Simulation summary

WVC₂ (Pmm2, No. 25) / MACE-MPA-0 (machine-learned potential) / wavenumber of the lowest-lying optical phonon at the Brillouin zone centre (negative if imaginary) 175.1 cm⁻¹
ZrTiNSe (R3m, No. 160) / LDA / mean density of states in a window of roughly ±0.2 eV centred on EF 0.538 states/eV per atom / Fermi-surface average of vF 4.159 10⁵ m/s
BiAlF6 (R-3), at 16 GPa / PET-MAD-S 1.6 (machine-learned potential) / wavenumber of the lowest-lying optical phonon at the Brillouin zone centre (negative if imaginary) 66.97 cm⁻¹
Re₂MoS₅Te (Cm, No. 8) / rVV10 / formation enthalpy -0.47 eV/atom
zinc orthotitanate (Imma, No. 74) / r²SCAN (remark: without LO-TO splitting) / top zone-centre optical mode 688 cm⁻¹; vs expt.: Zn2TiO4 (alloy, Fd-3m): highest zone-centre phonon 721 cm⁻¹ (295 K, polarized Raman)
15R-silicon carbide (R3m, No. 160), -0.8% uniaxial strain along [11-20] / HSE / V/N 10.2 Å³/atom; vs expt.: unstrained SiC (P3m1): volume 10.34 Å³/atom (diffraction)
Li₂TlAsI₆ (R3̄, No. 148) / evGW0@PBEsol / computed minimum vertical band gap 3.110 eV
CaLaPb₆ (Fm3̄m, No. 225) / GGA-PBEsol / B0 49 GPa